First-principles data

DFT (r2SCAN) gives the (0001) surface of A-type Y2O3 [P-3m1] (11.6 Å film) a mean distance to the closest neighbouring atom of 2.273 Å, a slab thickness d between the centres of the outermost atoms of 10.04 Å and a minimum interatomic distance of 2.197 Å.

PBEsol0 predicts that a nanosheet of trigonal GeSSe [No. 156] (2-layer-thick film) (remark: doubtful: the step to a band edge, which was taken from another method's bands, may not hold here) has an IP of 6.87 eV.

PBE+D3(BJ) gives S at the Se position (site 1 of 3) in trigonal PdSeTe [No. 156] (sublattice concentration 1/12) an electronic density of states near the Fermi level (within about 0.4 eV) of 0.473 states/eV per atom.

DFT (PBEsol) predicts that a neutral Ga interstitial in GaAlN2 [P3m1] (32-atom cell) (remark: doubtful: the moment doesn't fit the electron count, so bands are partly filled on this k-mesh) has a cell spin magnetic moment of 0.826 Bohr magnetons and a maximum spin magnetic moment on a single atom of 0.143 Bohr magnetons.

PBE0@PBE gives the (001) surface of scheelite-type NaO4I [I41/a] (11.7 Å film) a calculated Eg^dir of 5.073 eV.

DFT (PBEsol) gives the (11-20) face of rhombohedral MgSSeZn [No. 160] (t_film = 8.0 Å) a mean distance to the closest neighbouring atom of 2.358 Å, a slab thickness d between the centres of the outermost atoms of 6.771 Å and a minimum interatomic distance of 2.242 Å.

HSE06@PBE predicts that SbPO4 [P21/m] has a calculated Eg^dir of 5.875 eV.

PW91 predicts that monoclinic AlAs5Ga2In2 [No. 8] has a calculated band gap of 0.22 eV.

DFT (PBE) predicts that the (100) surface of Na2HgO2 [I4/mmm] (5.2 Å film) (remark: doubtful: the gap is so narrow that the bands may be crossed or inverted) has a calculated Eg^dir of 0.083 eV.

DFT (PBE) predicts that tetragonal N3PTa2Ti2 [No. 139] has a calculated band gap of 0.00 eV.

DFT (PBEsol) gives Na at the Mg position (site 3 of 3) in orthorhombic Mg5O6Zn [No. 65] (sublattice concentration 1/20) a substitution energy of 3.92 eV.

optB88-vdW gives the (001) face of η-AuSn4 [No. 68] (t_film = 13.0 Å) a surface energy per unit area of 0.51 J m⁻².

DFT (LDA) gives a sheet of W3MoS8 [Cm] (1 layer) an electron affinity χ of 4.19 eV.

PBE+D3(BJ) predicts that monoclinic SSeTeZn3 [No. 8] (remark: doubtful) has a harmonic mean of the directional hole effective masses of 0.232 m₀.

DFT (PBE) predicts that a nanosheet of 1T-NbSe2 (1L) has an E_vac − EF of 4.91 eV. When NbSe2 (P63/mmc) is measured, the work function is 5.9 eV.

DFT (PBEsol) gives the (010) face of orthorhombic O5Ta2 [No. 59] (t_film = 6.5 Å) an electron affinity χ of 3.72 eV. When O5Ta2 (phase not stated) is measured, the electron affinity is 3.3 eV.